Simulation summary

Formula & Symmetry & Functional & V/N [Å³/atom] & measured \\
\hline
Sc₃Ni₂Ga₉ & No. 71 & DFT (r2SCAN) & 16.0 & - \\
PbCd₁₆Zn₇Se₁₆S₈ & No. 6 & HSEsol & 25.3 & - \\
Fe₃Ni & No. 65 & DFT (r2SCAN) & 11.5 & - \\
Ba₂GeP₂ & No. 14 & r2SCAN+rVV10 & 29.4 & - \\
Zr₇Pd₁₆Ga₈Bi & No. 225 & DFT (r2SCAN) & 16.8 & - \\
CuMgInTe₃ & No. 8 & r2SCAN+rVV10 & 31.0 & - \\
NaPb₂BiO₆ & No. 146 & hybrid DFT (HSE06) & 14.4 & - \\
NiPtAl₂ & No. 123 & DFT (r2SCAN) & 13.1 & - \\
AcAs & No. 225 & hybrid DFT (HSE06) & 33.2 & - \\
K3SbS4 & I-43m & DFT (r2SCAN) & 29.1 & K3SbS4 (Cmc21): volume = 29.12 Å³/atom (diffraction) \\
normal spinel MnGa₂O₄ & - & r2SCAN+rVV10 & 10.7 & - \\
TiGeSi & No. 63 & DFT (r2SCAN) & 15.1 & - \\
LaScCu₂Si₂ & No. 164 & DFT (r2SCAN) & 18.4 & - \\
TiTa₆W₅ & No. 71 & r2SCAN+rVV10 & 16.8 & - \\
ScHf₃S₆ & No. 12 & DFT-PBEsol & 19.4 & - \\
K₂CuCl₅ & No. 107 & r2SCAN+rVV10 & 26.1 & - \\
La₁₆Si₁₁Sb & No. 81 & DFT (r2SCAN) & 29.5 & - \\
SrPd₅ & No. 191 & r2SCAN+rVV10 & 18.3 & volume = 18.37 Å³/atom (diffraction) \\
Ti2Ni3Cu3 & Pmm2 & revTPSS & 11.8 & - \\
Ba₂Cu₆As₃ & No. 12 & DFT (r2SCAN) & 20.6 & - \\
Bi12CoIn3O28 & C2 & DFT (r2SCAN) & 14.3 & - \\
Sr2NiGe3 & P6/mmm & DFT (r2SCAN) & 23.5 & - \\
Zn₂As₂O₇ & No. 12 & hybrid DFT (HSE06) & 12.0 & Zn2As2O7 (C2/c): volume = 12.13 Å³/atom (240 K, diffraction) \\
YRuGa₃ & No. 221 & r2SCAN+rVV10 & 17.2 & - \\